PET-OMat-S (machine-learned potential) predicts that Ta3N5 (Cmcm) (-0.8% biaxial strain in the (001) plane) has an energy relative to the unstrained cell of 2.472 meV/atom and a mean in-plane stress, positive in tension of -3.781 GPa.
GGA-PBEsol gives ordered Pb2Hf0.5Zr0.5SnO6 (Amm2) (biaxially strained by -0.5% in the (100) plane) a longest distance from O to its first shell of neighbours of 2.188 Å and a strain normal to the (100) plane of 0.315 %.
rev-vdW-DF2 predicts that Hf8C5 (hafnium carbide) (R-3m) (biaxially strained by +1% in the (0001) plane) has a density of states within about 0.4 eV of the Fermi level of 0.390 states/eV per atom.
GGA-PBE gives ordered Mg0.2Zn0.8S (I-4m2) a mean electron mass of 0.19 m_e.
GGA-PBE predicts that PbCd4Se5 (lead cadmium selenide) (Imm2) (biaxially strained by +0.75% in the (010) plane) has a hole mass (harmonic mean over directions) of 2.040 m_e, an energy relative to the unstrained cell of 0.408 meV/atom and a mean in-plane stress, positive in tension of 0.366 GPa.
r²SCAN+D4 predicts that MgSr2TeO6 (P4/mmm) (at 2 GPa) has a volume of 13 Å³/atom.
GGA-PBE gives Nb2RuC (niobium ruthenium carbide) (P6_3/mmc) a volume of 14 Å³/atom.
In experiments on TiO2 (anatase, I41/amd), the band gap is 3.2 eV (bulk value). HSE predicts that TiO2 (titanium oxide) (P4_2/nmc) has a calculated band gap of 4.0 eV.
DFT-LDA gives Rb3Sb2Cl9 (P321) (remark: doubtful: it includes the strain energy of another functional's geometry) an energy of formation of -1.5 eV/atom.
WC predicts that BiSbSe4Sn (R3m) ([0001] axis strained uniaxially by -2%) has a density of states within about 0.2 eV of the Fermi level of 0.347 states/eV per atom.
GGA-PBE gives ordered In0.5Al0.5As0.5Sb0.25P0.25 (Pm) (biaxially strained by -2% in the (100) plane) a longest distance from P to its first shell of neighbours of 2.620 Å and a strain normal to the (100) plane of 1.973 %.
GGA-PBEsol predicts that GeSn5N8 (Pm) (remark: doubtful: the gap is so narrow that the bands may be inverted) has a hole mass (harmonic mean over directions) of 2.131 m_e.
mBJ predicts that Cd3Hg3S5Se (Cm) has a mean electron mass of 0.16 m_e.
rigid-ion Morse (force field) gives ordered Al2Mg0.5Zn0.5O4 (F-43m) (biaxially strained by +2% in the (111) plane) an energy relative to the unstrained cell of 9.543 meV/atom and a mean in-plane stress, positive in tension of 7.980 GPa.
GGA-PBE gives Y2LuScO6 (yttrium lutetium scandium oxide) (R3) (ordered, space group R3, 100% unlike pairs) a lattice constant a of 5.655 Å, a lattice constant c of 14.78 Å, a density of 6.008 g/cm³ and a mean distance to the nearest neighbour of 2.155 Å.
r²SCAN+rVV10 gives ReB (rhenium boride) (Cmcm) a density of states within about 0.2 eV of the Fermi level of 0.445 states/eV per atom and a mean Fermi velocity of 6.181 10⁵ m/s.
HSE predicts that Al2AsN (P3m1) has a calculated band gap of 0.0 eV.
optB88-vdW gives Cl9K3Sb2 (P321) a calculated band gap of 2.4 eV.
rVV10 gives VMoBr6 (vanadium molybdenum bromide) (P-31m) a volume of 28 Å³/atom.
GGA-PBE gives Ti3Co2Ni2Si5 (titanium cobalt nickel silicide) (Pmm2) (biaxially strained by +3% in the (001) plane) a lattice constant a of 3.947 Å, a lattice constant b of 4.015 Å, a lattice constant c of 11.07 Å, a density of 4.915 g/cm³, a mean distance to the nearest neighbour of 2.389 Å and a shortest distance from Ti to its first shell of neighbours of 2.376 Å.
GGA-PBE predicts that AuGaTe2 (gold gallium telluride) (R-3m) (at 4 GPa) has a change in volume of -5.516 %.
GGA-PBE predicts that InAlAsSb (Pmm2) (-1% biaxial strain in the (001) plane) has a volume of 29 Å³/atom.
GGA-PBE predicts that PtAl2 intermetallic (I4/mmm) has a lowest optical phonon at the zone centre (negative if imaginary) of 146.9 cm⁻¹.
GGA-PBEsol gives PbCdSe2 (lead cadmium selenide) (R3m) a lattice constant a of 4.336 Å, a lattice constant c of 24.25 Å, a density of 6.026 g/cm³, a mean distance to the nearest neighbour of 2.708 Å, a shortest distance from Se to its first shell of neighbours of 2.635 Å and a longest distance from Se to its first shell of neighbours of 2.864 Å.
PBE+U gives Sr2CuCrF9 (strontium copper chromium fluoride) (P2_1) a volume of 14 Å³/atom.
MACE-MPA-0 (machine-learned potential) predicts that AsBa2NbO6 (P4/mmm) has an elastic constant C44 of 59.22 GPa, a Poisson's ratio (Hill average) of 0.269, a longitudinal speed of sound in a polycrystal of 5.717 km/s, a transverse speed of sound in a polycrystal of 3.212 km/s and an elastic Debye temperature of 434.5 K.
vdW-DF-cx gives FeZnO2 (iron zinc oxide) (P-6m2) (remark: not the ground state) a net moment of 1.0 μB/atom.
DFT-LDA predicts that ordered InCl0.5I0.5 (Amm2) (biaxially strained by +2.4% in the (001) plane) has a hole mass (harmonic mean over directions) of 0.261 m_e, an energy relative to the unstrained cell of 4.549 meV/atom and a mean in-plane stress, positive in tension of 0.977 GPa.
vdW-DF predicts that InGaPAs (R3m) has a calculated band gap of 0.0 eV.
Measurements on Ba0.5Sr0.5TiO3 (alloy, Pm-3m) find a smallest direct gap of 3.96 eV (film, optical transmittance). GW (G0W0@PBE) predicts that ordered Ba0.5Sr0.5TiO3 (Pm) has a calculated smallest direct gap of 4.284 eV.
As measured, unstrained BaTiO3 (P4mm) has a highest zone-centre phonon of 515 cm⁻¹ (single crystal, Raman). rigid-ion Morse (force field) gives tetragonal BaTiO3 (P4mm) (+2.4% uniaxial strain along [001], other dimensions held) (remark: doubtful; without LO-TO splitting) a top optical phonon of 628 cm-1.
GGA-PBEsol predicts that Fe9MnPtPd (Pm) has an energy of formation of 0.1 eV/atom.